When unstrained Sr2InTaO6 (P21/c) is measured, the band gap is 3.84 eV (powder, diffuse reflectance). We ran DD-r2SCANH+SOC on Sr2InTaO6 in C2/m, monoclinic (using the Sr2GaTaO6 cell parameters) and found that its calculated electronic band gap is 7.15 eV.
When Y6Co4NiPd in I4/mmm, tetragonal is calculated with HSE06, the calculated electronic band gap is 0.00 eV.
We ran CAM-B3LYP on Cs2TeCl4I2 in I4/mmm (at 4.5 GPa) and found that its calculated electronic band gap is 4.12 eV.
We ran rVV10 on CuAgN2C2O2 in C2/m, monoclinic and found that its calculated electronic band gap is 1.65 eV.
We ran HSE12 on V2MoO8 in Cmm2 (-1% biaxial strain in the (001) plane) and found that its calculated electronic band gap is 2.80 eV.
We ran HSEsol on GaAl5PAs5 in P3m1, trigonal and found that its calculated electronic band gap is 2.04 eV.
We ran DD-r2SCANH on CsGaSe2 in C2/c and found that its calculated electronic band gap is 4.49 eV.
When ordered Mg0.5Hg0.5S in R-3m, rhombohedral (at 2 gigapascals) is calculated with DD-RSH-CAM, the calculated electronic band gap is 2.79 eV.
Experimentally, unstrained GaN (2H, P63mc) has a band gap of 3.44 eV (direct). When GaN (under biaxial strain of +3% in the (11-20) plane) is calculated with DD-r2SCANH, the calculated electronic band gap is 3.06 eV.
We ran HSE06 on TaNbP2 in Pmm2 (+0.75% biaxial strain in the (010) plane) and found that its calculated electronic band gap is 0.00 eV.
We ran HSE06 on Ca2ZnO3 in P2_1/m, monoclinic and found that its calculated electronic band gap is 4.67 eV.
We ran TASK on Cs4PI in R-3m, rhombohedral and found that its calculated electronic band gap is 1.80 eV.
When AgZn2AlO4 in I-42m, tetragonal is calculated with HISS, the calculated electronic band gap is 2.82 eV.
When Pt6Zn2N in Fm-3m (on the lattice of Ni6Zn2N) is calculated with r2SCAN+rVV10, the calculated electronic band gap is 0.00 eV.
Experimentally, PbBr2 (Pnma) at ambient pressure has a band gap of 4.1 eV (8 K, two-photon excitation spectroscopy). When cotunnite-type PbBr2 in Pnma, orthorhombic (at 6 gigapascals) is calculated with HSE06, the calculated electronic band gap is 3.93 eV.
In the lab, unstrained SiO2 (amorphous, fused silica) shows a band gap of 9.0 eV (298 K). We ran vdW-DF3-opt1 on coesite (SiO2) in C2/c (+1% biaxial strain in the (010) plane, other dimensions held) and found that its calculated electronic band gap is 5.50 eV.
We ran LDA on CdTlGaSe2Te2 in C2, monoclinic and found that its calculated electronic band gap is 0.34 eV.
When K2GeSeTe in P21/m is calculated with TASK, the calculated electronic band gap is 1.53 eV.
When Cu2ZrTe3 in C2/m, monoclinic (at 2 gigapascals) is calculated with HSE06 (remark: doubtful), the calculated electronic band gap is 0.36 eV.
Measurements on unstrained MnNi3 (ordered fcc, Pm-3m) find a band gap of 0 eV (metallic, no gap). When L12 MnNi3 (uniaxially strained by +2% along [110]) is calculated with HSE12s (remark: doubtful: the cell isn't fully relaxed), the calculated electronic band gap is 0.00 eV.
When BaCN2 in R-3m (-0.5% biaxial strain in the (0001) plane) is calculated with HSE06, the calculated electronic band gap is 4.08 eV.
We ran PBEsol on SrCaSi in P42/mmc (remark: doubtful: the gap is so narrow that the bands may be crossed or inverted) and found that its calculated electronic band gap is 0.05 eV.
When La2PtSi3 in Imm2, orthorhombic is calculated with HSE06, the calculated electronic band gap is 0.00 eV.
We ran HSE06 on Na3ClBr2 in P-3m1 (at 0.5 GPa) and found that its calculated electronic band gap is 5.56 eV.